Relaxed structures from a DFT study of interstitial B in ZnInGaO4 (R3m); ordered model

They can include metastable forms, forms that only their symmetry keeps from distorting, and reference structures, such as a clean host or a free molecule. Many lattices were held, and may come from another functional.

A supercell with the defect (1 B, 9 Ga, 9 In, 36 O and 9 Zn atoms, charge +3), relaxed in r2SCAN:
64
Lattice="-4.9757 -8.6182 0 -9.9514 0 0 3.3171 -3.8303 -8.603" pbc="T T T"
Zn -11.563 -12.413 -8.576
Zn -3.263 -9.553 -8.575
O -6.774 -7.742 -8.594
Zn -6.646 -9.809 -8.386
Zn 1.451 -6.597 -8.387
O -4.932 -10.576 -8.059
O -3.348 -7.633 -8.075
O -4.967 -4.83 -8.075
O 1.645 -4.73 -8.058
O -8.359 -10.588 -8.013
O -1.618 -10.51 -8.027
O -0.079 -7.693 -8.013
O -1.66 -4.79 -8.039
O -6.656 -9.502 -6.233
O -8.237 -6.762 -6.233
O -5.097 -6.776 -6.238
Ga -11.587 -10.522 -6.068
Ga -4.95 -10.475 -6.12
O -3.299 -9.566 -6.128
Ga -3.363 -7.66 -6.101
Ga -8.227 -4.798 -6.12
Ga -4.996 -4.831 -6.101
Ga -1.701 -4.815 -6.119
O -6.614 -3.823 -6.127
Ga -8.309 -10.556 -6.033
Ga -9.976 -7.667 -6.033
O -1.685 -6.73 -6.049
O -3.35 -3.845 -6.049
O 0.03 -3.815 -5.969
O -9.92 -9.56 -5.943
Ga -6.653 -7.674 -5.81
O -5.045 -10.381 -4.18
O -8.194 -4.927 -4.18
O -1.674 -4.8 -4.171
O -3.402 -7.655 -4.145
O -9.903 -7.54 -4.052
O -5.011 -4.868 -4.145
O -6.642 -1.922 -4.12
O -3.187 -1.937 -4.053
O -6.651 -7.672 -3.982
In 0.106 -3.771 -3.652
In -9.945 -9.574 -3.088
In -11.676 -6.707 -3.135
In -3.351 -3.888 -3.135
In -13.257 -9.556 -3.047
In -4.979 -6.707 -2.953
In -6.61 -3.833 -3.048
In -6.615 -9.565 -2.938
In -8.272 -6.695 -2.937
O -8.367 -2.917 -2.132
O -11.585 -8.576 -2.02
O -8.313 -8.632 -1.964
O -3.298 -5.736 -1.998
O -4.924 -2.876 -2.02
O -4.969 -8.654 -1.938
O -6.66 -5.725 -1.938
O -10.148 -5.368 -1.884
O -1.43 -3.235 -1.884
B -10.526 -4.163 -1.272
Zn -8.247 -2.847 -0.135
Zn -3.315 -5.745 -0.033
Zn -5.011 -2.881 -0.048
Zn -6.659 -0.028 -0.047
Zn -3.347 -0.018 -0.018

A supercell with the defect (1 B, 25 Ga, 25 In, 100 O and 25 Zn atoms, charge +3), relaxed in r2SCAN:
176
Lattice="-8.2929 -4.7879 8.603 0 9.5758 8.603 -8.2929 4.7879 -8.603" pbc="T T T"
Ga -9.903 3.797 -6.163
Ga -6.63 3.823 -6.079
O -8.288 4.786 -6.108
Ga -8.3 6.698 -6.084
O -9.858 3.733 -4.174
O -6.634 3.824 -4.126
O -8.297 6.7 -4.13
In -13.319 1.916 -3.078
In -9.852 1.862 -3.129
In -6.608 1.903 -3.072
In -3.316 1.914 -3.07
In -4.969 4.784 -3.061
In -6.628 7.664 -3.051
In -8.293 10.541 -3.061
In -8.265 4.789 -3.049
In -9.937 7.684 -3.049
O -10.019 5.707 -2.106
O -8.313 2.854 -2.007
O -4.977 2.868 -2.004
O -6.631 5.745 -1.995
O -8.291 8.621 -1.995
O -11.837 3.246 -1.84
B -12.22 4.44 -1.229
Zn -9.903 5.776 -0.113
Zn -8.253 2.863 -0.042
Zn -4.985 2.881 -0.048
O -11.754 4.71 0.041
Zn -6.646 5.742 -0.019
Zn -3.326 5.737 0.011
Zn -8.3 8.61 -0.02
Zn -4.991 8.609 0.039
Zn -6.646 11.489 0.011
Zn -11.568 2.624 0.239
O -6.624 1.91 0.548
O -3.326 1.898 0.525
O -8.337 4.768 0.531
O -4.996 4.783 0.538
O -9.99 7.635 0.532
O -6.661 7.645 0.547
O -8.306 10.518 0.538
O -13.308 1.882 0.577
O -9.865 1.872 0.586
Ga -3.322 1.973 2.44
O -11.597 2.947 2.402
O -13.201 5.722 2.401
O -10.064 5.682 2.387
Ga -11.607 -0.952 2.534
Ga -8.292 -0.96 2.522
Ga -4.99 -0.965 2.474
O -13.269 0.003 2.533
O -9.945 0.005 2.533
O -6.632 0.007 2.528
Ga -6.61 1.908 2.514
O -14.933 2.869 2.528
O -4.989 2.894 2.506
O -1.658 2.877 2.495
Ga -8.328 4.776 2.518
Ga -4.999 4.813 2.492
Ga -1.663 4.795 2.524
O -6.681 5.732 2.484
O -3.325 5.742 2.49
Ga -9.979 7.637 2.518
Ga -6.654 7.649 2.511
Ga -3.319 7.661 2.513
O -8.327 8.585 2.484
O -4.991 8.609 2.482
Ga -8.282 10.501 2.492
Ga -4.976 10.531 2.513
Ga -11.604 10.558 2.514
O -9.939 11.468 2.507
O -6.64 11.486 2.49
O -3.283 0.019 2.639
Ga -13.292 1.906 2.566
Ga -9.906 1.905 2.579
O -8.255 2.862 2.573
Ga -14.948 4.772 2.566
Ga -13.255 7.706 2.579
O -11.601 8.657 2.573
Ga -11.629 4.781 2.82
O -4.992 -0.966 4.445
O -3.355 2.044 4.429
O -4.994 4.852 4.444
O -8.245 10.485 4.444
O -11.606 -0.955 4.48
O -8.301 -0.969 4.475
O -13.222 1.947 4.492
O -9.978 1.941 4.502
O -6.546 1.875 4.542
O -14.876 4.812 4.492
O -8.343 4.807 4.477
O -1.664 4.791 4.477
O -13.259 7.625 4.503
O -9.96 7.609 4.478
O -6.64 7.657 4.458
O -3.315 7.669 4.456
O -4.967 10.53 4.456
O -11.6 10.631 4.543
O -11.623 4.781 4.649
In -3.218 0.056 4.989
In -8.316 -2.886 5.549
In -6.66 -0.044 5.523
In -8.287 2.875 5.548
In -4.972 2.984 5.475
In -6.647 5.766 5.537
In -3.315 5.774 5.531
In -11.605 8.623 5.549
In -8.281 8.596 5.537
In -4.975 8.618 5.52
In -1.658 8.619 5.533
In -9.954 -0.008 5.554
In -14.935 8.621 5.554
In -11.607 2.852 5.702
In -13.285 5.758 5.703
In -9.939 5.753 5.677
O -9.953 -1.919 6.611
O -6.637 -1.916 6.614
O -11.604 0.922 6.64
O -8.259 0.954 6.604
O -6.613 3.822 6.602
O -3.343 3.822 6.597
O -14.955 6.726 6.64
O -8.269 6.716 6.641
O -4.978 6.708 6.6
O -1.663 6.704 6.599
O -13.255 9.608 6.604
O -9.947 9.599 6.602
O -6.63 9.571 6.6
O -3.319 9.574 6.579
O -13.295 3.815 6.669
O -9.914 3.815 6.667
O -11.604 6.744 6.667
O -4.771 0.581 6.763
Zn -3.31 9.578 8.517
Zn -9.945 -1.91 8.573
Zn -6.661 -1.933 8.591
Zn -8.338 0.964 8.58
Zn -9.938 3.827 8.643
Zn -6.662 3.883 8.581
Zn -3.306 3.871 8.561
Zn -11.605 6.716 8.644
Zn -8.28 6.711 8.617
Zn -4.966 6.711 8.561
Zn -1.655 6.69 8.555
Zn -13.284 9.535 8.581
Zn -9.92 9.527 8.581
Zn -6.624 9.581 8.561
Zn -5.184 1.125 8.834
O -11.608 2.867 9.148
O -13.272 5.751 9.148
O -1.677 8.618 9.128
O -8.301 -2.878 9.154
O -9.955 -0.007 9.157
O -6.686 -0.02 9.18
O -8.259 2.862 9.164
O -4.97 2.972 9.189
O -9.937 5.753 9.154
O -6.614 5.766 9.16
O -3.316 5.758 9.151
O -14.934 8.619 9.157
O -8.266 8.626 9.16
O -4.946 8.636 9.155
O -11.601 8.652 9.164
O -8.291 0.955 11.136
Ga -8.287 2.872 11.137
O -9.944 3.828 11.089
O -6.627 3.834 11.136
Ga -9.948 5.747 11.124
Ga -6.636 5.748 11.125
O -11.608 6.711 11.089
O -8.287 6.707 11.104
O -4.968 6.702 11.131
O -8.288 2.875 13.083
O -9.954 5.744 13.067
O -6.648 5.744 13.078
O -8.297 4.788 15.213
Zn -8.285 4.791 17.176

A supercell with the defect (1 B, 9 Ga, 9 In, 36 O and 9 Zn atoms, charge +3), relaxed in HSE06:
64
Lattice="-4.9688 -8.6062 0 -9.9376 0 0 3.3125 -3.825 -8.6122" pbc="T T T"
Zn -11.55 -12.396 -8.602
Zn -3.261 -9.539 -8.602
Zn -6.634 -9.777 -8.397
Zn 1.465 -6.591 -8.397
O -4.926 -10.557 -8.06
O -3.343 -7.621 -8.084
O -4.961 -4.82 -8.084
O 1.643 -4.723 -8.059
O -8.341 -10.567 -8.019
O -1.618 -10.495 -8.035
O -0.073 -7.675 -8.019
O -1.654 -4.778 -8.045
O -6.642 -9.48 -6.236
O -8.218 -6.75 -6.236
O -5.082 -6.76 -6.234
Ga -11.568 -10.504 -6.078
Ga -4.937 -10.458 -6.129
O -3.292 -9.549 -6.129
Ga -3.353 -7.648 -6.112
O -1.679 -6.716 -6.057
Ga -8.213 -4.784 -6.128
Ga -4.987 -4.817 -6.113
Ga -1.697 -4.805 -6.129
O -6.603 -3.814 -6.129
O -3.343 -3.834 -6.057
Ga -8.298 -10.537 -6.044
O -9.903 -9.543 -5.958
Ga -9.961 -7.655 -6.044
O 0.032 -3.806 -5.973
Ga -6.635 -7.656 -5.821
O -5.035 -10.37 -4.19
O -3.39 -7.64 -4.153
O -8.186 -4.912 -4.19
O -5 -4.853 -4.153
O -1.67 -4.789 -4.179
O -9.888 -7.527 -4.06
O -6.623 -1.911 -4.13
O -3.182 -1.93 -4.06
O -6.632 -7.654 -4
In 0.105 -3.764 -3.664
In -9.928 -9.557 -3.094
In -13.234 -9.539 -3.067
In -11.658 -6.694 -3.149
In -3.346 -3.88 -3.149
In -6.597 -3.822 -3.067
In -6.601 -9.539 -2.969
In -8.249 -6.685 -2.969
In -4.965 -6.691 -2.972
O -8.346 -2.905 -2.158
O -11.568 -8.56 -2.039
O -8.292 -8.613 -1.987
O -4.962 -8.637 -1.964
O -6.649 -5.716 -1.964
O -3.291 -5.725 -2.017
O -4.916 -2.869 -2.039
O -10.132 -5.353 -1.898
O -1.423 -3.228 -1.898
B -10.507 -4.152 -1.294
Zn -8.227 -2.836 -0.157
Zn -11.616 -8.628 -0.057
Zn -5 -2.875 -0.057
Zn -8.307 -8.619 -0.032
Zn -3.31 -5.734 -0.042
O -10.071 -3.9 -0.015

A supercell with the defect (1 B, 9 Ga, 9 In, 36 O and 9 Zn atoms, charge +3), relaxed in PBEsol:
64
Lattice="-4.9748 -8.6167 0 -9.9497 0 0 3.3166 -3.8296 -8.5971" pbc="T T T"
Zn -11.558 -12.407 -8.577
Zn -3.259 -9.547 -8.577
O -6.758 -7.729 -8.594
Zn -6.641 -9.802 -8.394
Zn 1.455 -6.591 -8.394
O -4.927 -10.571 -8.063
O -3.342 -7.627 -8.08
O -4.962 -4.823 -8.08
O 1.646 -4.722 -8.062
O -8.355 -10.582 -8.017
O -1.612 -10.503 -8.031
O -0.076 -7.686 -8.017
O -1.658 -4.785 -8.042
O -5.092 -6.77 -6.25
O -6.651 -9.494 -6.241
O -8.23 -6.758 -6.241
Ga -11.58 -10.515 -6.071
Ga -4.945 -10.469 -6.124
O -3.294 -9.56 -6.135
Ga -3.358 -7.655 -6.104
Ga -8.222 -4.792 -6.123
Ga -4.992 -4.826 -6.104
Ga -1.697 -4.81 -6.121
O -6.609 -3.818 -6.135
Ga -8.304 -10.549 -6.036
Ga -9.97 -7.662 -6.036
O -1.681 -6.725 -6.049
O -3.347 -3.839 -6.049
O 0.034 -3.81 -5.967
O -9.914 -9.554 -5.942
Ga -6.647 -7.667 -5.818
O -5.039 -10.372 -4.183
O -8.186 -4.922 -4.183
O -1.669 -4.793 -4.172
O -3.398 -7.65 -4.148
O -9.898 -7.537 -4.054
O -5.008 -4.863 -4.148
O -6.64 -1.918 -4.123
O -3.185 -1.931 -4.055
O -6.645 -7.666 -3.988
In 0.111 -3.765 -3.656
In -13.251 -9.551 -3.05
In -9.94 -9.568 -3.095
In -11.67 -6.701 -3.139
In -3.348 -3.883 -3.14
In -6.606 -3.827 -3.05
In -4.975 -6.702 -2.958
In -6.611 -9.557 -2.945
In -8.265 -6.691 -2.945
O -8.365 -2.914 -2.136
O -11.58 -8.571 -2.025
O -8.309 -8.627 -1.971
O -3.295 -5.732 -2.003
O -4.921 -2.87 -2.025
O -4.966 -8.648 -1.943
O -6.656 -5.72 -1.943
O -10.148 -5.373 -1.887
O -1.439 -3.229 -1.887
B -10.518 -4.157 -1.282
Zn -11.628 -8.64 -0.056
Zn -5.006 -2.875 -0.056
Zn -8.243 -2.842 -0.141
Zn -3.309 -5.738 -0.042
Zn -3.346 -0.015 -0.027
